Calculated properties

compound	symmetry	system	functional	remark	result	measured
niobium tungsten selenide (NbWSe₄)	P6̄m2	-	GFN1-xTB (tight binding)	without LO-TO splitting	top zone-centre optical mode 296 1/cm	-
Sc-Zr-Ru-Ni compound ScZrRu₃Ni₃	P4̄m2	P = 5 GPa	PBEsol	-	volume per atom 13.3 Å³ per atom	-
MoO2	-	sheet	PBEsol	-	average nearest-neighbour interatomic distance 2.020 Å; thickness d from the bottommost to the topmost atom 2.432 Å; lattice parameter a 2.795 Å; average distance from the Mo site to its 6 nearest neighbors 2.020 Å	-
magnesium mercury fluoride (MgHgF₃)	Pm3̄m	-	LDA (VWN)	-	mean density of states in a window of roughly ±0.2 eV centred on EF 0.433 states/eV per atom	-
La2O2Se	P-3m1	-0.5% biaxial strain in the (10-10) plane	r2SCAN	-	volume per atom 20.6 Å³ per atom	unstrained La2O2Se (P-3m1): volume = 20.44 Å³/atom (diffraction)
GeSc₂TiO₆	R3	(0001) plane strained biaxially by +2%, remaining dimensions unchanged	LDA	-	electron band mass 2.46 mₑ	-
Zr₄CN₃	Pm3̄m	P = 7.5 GPa	revPBE	-	mean density of states in a window of roughly ±0.2 eV centred on EF 0.294 states/eV per atom	-
CdZnGeO4	Imma	-	PBE	-	mh* (harmonic average over directions) 1.114 mₑ	-